DFT results

Calculations on HfTi2Fe3Al6 in Imm2, No. 44 with MACE-MPA-0 (machine-learned potential) yield a volume of 14.1 Å³/atom. With GGA-PBEsol, we obtain for PbCd4Se5 in Imm2, No. 44 a formation energy of -0.49 eV/atom. With PET-OMat-S+D3(BJ) (machine-learned potential), we obtain for MgTe in Fm-3m, No. 225 (+3% biaxial strain in the (111) plane) an energy relative to the unstrained cell of 14.82 meV/atom and a mean in-plane stress, positive in tension of 2.946 GPa. Calculations on Pt2CuIn in Pmmm with HISS+SOC yield a density of states within about 0.2 eV of the Fermi level of 0.206 states/eV per atom and a mean Fermi velocity of 11.01 10⁵ m/s. Calculations on BaScSiF in P4/nmm (+1.5% biaxial strain in the (100) plane) with HSE yield a lattice constant c of 9.514 Å, a density of 3.697 g/cm³, a mean distance to the nearest neighbour of 2.694 Å, a shortest distance from Ba to its first shell of neighbours of 2.687 Å, a longest distance from Ba to its first shell of neighbours of 2.729 Å and a strain normal to the (100) plane of -0.811 %. Calculations on HfSn2GeO8 in Cmm2 with MACE-MPA-0 (machine-learned potential) yield a lowest optical phonon at the zone centre (negative if imaginary) of 106.7 cm⁻¹. With GGA-PBEsol, we obtain for MgCd3O4 in I4/mmm, No. 139 a calculated band gap of 0.00 eV. Calculations on BaCaPBr in R3m with PET-OMat-S+D3(BJ) (machine-learned potential) yield a volume of 31.2 Å³/atom. With HSE, we obtain for SrHfSe3 in P-1, No. 2 a calculated smallest direct gap of 1.161 eV. With PBEsol on HSE06 bands with spin–orbit coupling, we obtain for In2AlN3 in P-3m1 (-1.6% biaxial strain in the (0001) plane) an electron mobility at 300 K (mean over directions) of 1389 cm²/(V s), an electron mobility at 300 K (in the strained plane, on average) of 1329 cm²/(V s), an electron mobility at 300 K (normal to the strained plane) of 1507 cm²/(V s), a hole mobility at 300 K (mean over directions) of 32.51 cm²/(V s), a hole mobility at 300 K (in the strained plane, on average) of 37.30 cm²/(V s) and a hole mobility at 300 K (normal to the strained plane) of 22.93 cm²/(V s). With GGA-PBEsol, we obtain for BaTaNbO6 in Cm, No. 8 (+1.5% uniaxial strain along [001]) a volume of 15.6 Å³/atom. Calculations on hexagonal BaBr2 (+3% uniaxial strain along [1-100], other dimensions held) with GW (G0W0 from r2SCAN) yield a calculated smallest direct gap of 6.056 eV. With GGA-PBEsol, we obtain for Nb in Fddd, No. 70 (at 3 GPa) a density of states within about 0.2 eV of the Fermi level of 1.083 states/eV per atom and a mean Fermi velocity of 5.749 10⁵ m/s. Calculations on D022 VNi3 with MACE-MPA-0 (machine-learned potential) yield a volume of 11.3 Å³/atom. As measured, VNi3 (I4/mmm) has a volume of 11.14 Å³/atom (diffraction). With r²SCAN, we obtain for Sr2Ir3Rh in R-3m, No. 166 a volume of 19.0 Å³/atom. Calculations on cubic KTaO3 with TASK yield a calculated smallest direct gap of 3.812 eV. In the lab, KTaO3 (Pm-3m) shows a smallest direct gap of 4.35 eV (single crystal, spectroscopic ellipsometry). With GGA-PBEsol, we obtain for CdAl2Te4 in P-42m a bulk modulus of 33 GPa. Calculations on B19 WIr in Pmma, No. 51 (+1.6% biaxial strain in the (001) plane) with TM yield a density of states within about 0.2 eV of the Fermi level of 0.611 states/eV per atom, a mean Fermi velocity of 5.722 10⁵ m/s, an energy relative to the unstrained cell of 17.19 meV/atom and a mean in-plane stress, positive in tension of 11.57 GPa. With r²SCAN, we obtain for CuGePS in R3m, No. 160 (remark: doubtful: the gap is so narrow that the bands may be crossed or inverted) a calculated band gap of 0.04 eV. With r²SCAN, we obtain for Sn2PbSi in I-42d, No. 122 (-2% uniaxial strain along [110]) (remark: without LO-TO splitting) a highest zone-center phonon frequency of 330 cm-1. With GGA-PBEsol, we obtain for alpha-Mg2C3 (+2.25% shear strain between [001] and [010]) a calculated smallest direct gap of 2.600 eV. Calculations on Cd5SnS5Te in P3m1, No. 156 with HSE yield a formation energy of -0.49 eV/atom. With r²SCAN, we obtain for CdHg2ZnTe4 in Pm, No. 6 a volume of 33.6 Å³/atom. With rMGGAC, we obtain for VW2CN2 in C2, No. 5 (at 15 GPa) (remark: doubtful: the run may have ended in a false, metastable or unconverged electronic or spin state) a density of states within about 0.2 eV of the Fermi level of 0.348 states/eV per atom. With MN12-SX, we obtain for CdI2-type HfS2 (at 8 GPa) a calculated smallest direct gap of 2.382 eV. Calculations on K2MgGeSe4 in I-42m, No. 121 (+2.4% biaxial strain in the (110) plane) with GGA-PBEsol yield an energy relative to the unstrained cell of 4.866 meV/atom and a mean in-plane stress, positive in tension of 1.198 GPa. With HSE, we obtain for Co2C in Pnnm, No. 58 (-2.4% uniaxial strain along [100]) a volume of 8.6 Å³/atom. Measurements on unstrained Co2C (Pnnm) find a volume of 9.38 Å³/atom (diffraction). With MS-PBEl, we obtain for Ta4Co3 in P6/mmm, No. 191 a formation energy of -0.18 eV/atom. With PET-OMat-S (machine-learned potential), we obtain for LaPdCu2 in R3m a bulk modulus of 78 GPa. With vdW-DF-cx, we obtain for Zr2InAlC in P4/mmm, No. 123 a density of states within about 0.2 eV of the Fermi level of 0.655 states/eV per atom. Calculations on GePb3C3Sn in Cm, No. 8 with PET-OMat-S (machine-learned potential) yield a bulk modulus of 70 GPa. Calculations on Ga2Al3P4As in Imm2, No. 44 with evGW0@r2SCAN yield a calculated smallest direct gap of 2.321 eV.